cubic Na3TeF (Pm-3m), at 2 GPa | WC | theoretical energy band gap 2.38 eV
tetragonal Sc-Zr-Cu compound Sc3ZrCu2 (P4/mmm) | DFT-PBEsol | C33 129.2 GPa | C44 55.87 GPa | Voigt-Reuss-Hill Poisson ratio ν_VRH 0.285 | polycrystalline longitudinal sound velocity 5.274 km s⁻¹ | polycrystalline shear wave velocity 2.890 km s⁻¹ | Θ_D (elastic) 362.4 K
tetragonal Pt-Ni-Ga compound Pt2NiGa (P4/mmm), +2.25% shear strain between [001] and [100] | DFT-HSE06 | theoretical energy band gap 0.00 eV
anatase titanium dioxide (I4_1/amd), +3% shear strain between [100] and [001] | rigid-ion Morse (force field) | strain energy per atom 2.388 meV atom⁻¹ | shear stress σ_s 2.211 GPa
orthorhombic CsRb2LiF4 (cesium rubidium lithium fluoride) (Imm2) | DFT-r2SCAN | wavenumber of the lowest-lying optical phonon at the Brillouin zone centre (negative if imaginary) 44.53 cm⁻¹ | direction-averaged optical dielectric constant 2.125 | orientationally averaged refractive index in the long-wavelength limit 1.458
hexagonal Zr4InSnN2 (zirconium indium tin nitride) (P-6m2) | PET-OMat-S (machine-learned potential) | heat of formation -1.15 eV atom⁻¹
layered lithium niobite, +1% biaxial strain in the (10-10) plane | PET-OMat-S+D3(BJ) (machine-learned potential) | strain energy per atom 2.089 meV atom⁻¹ | average in-plane stress (tensile positive) 3.448 GPa
cubic Mg6ZnSi (magnesium zinc silicide) (Pm-3) | DFT-r2SCAN | heat of formation 0.04 eV atom⁻¹
tetragonal Tl2SnTe (thallium tin telluride) (I-42d) | TPSS | theoretical energy band gap 0.00 eV
hexagonal yttrium disilicide (P6/mmm), +1.2% uniaxial strain along [1-100] | AM05 | density of states within about 0.2 eV of the Fermi energy 0.566 states/eV per atom | Fermi velocity averaged over the Fermi surface 6.936 10⁵ m/s
tetragonal Ti2CuGe (titanium copper germanide) (P4/mmm) | HSE12s | volume 14.8 Å^3/atom
Ta2AlC MAX phase, +1.2% biaxial strain in the (10-10) plane | DFT-PBEsol | volume 14.3 Å^3/atom
rhombohedral Ge8S3SeTe4 (R-3m) | PET-OMat-S (machine-learned potential) | Hill shear modulus 28.36 GPa | Hill-averaged Young's modulus 69.99 GPa | C11 80.39 GPa | C12 18.99 GPa | C13 33.46 GPa | C33 62.31 GPa
rhombohedral KBiSe2 (potassium bismuth selenide) (R3m), at 1.5 GPa | MACE-MPA-0+D3(BJ) (machine-learned potential) | volume 29.0 Å^3/atom; vs lab value: KBiSe2 (R-3m) at ambient pressure: volume 30.22 Å³/atom (298 K, diffraction)
tetragonal Sr2BaBN3 (P4/mmm) | DFT-r2SCAN | theoretical minimum direct band gap 0.463 eV
trigonal HfTiSe2Te2 (P-3m1) | r2SCAN+D3(BJ) | volume 25.9 Å^3/atom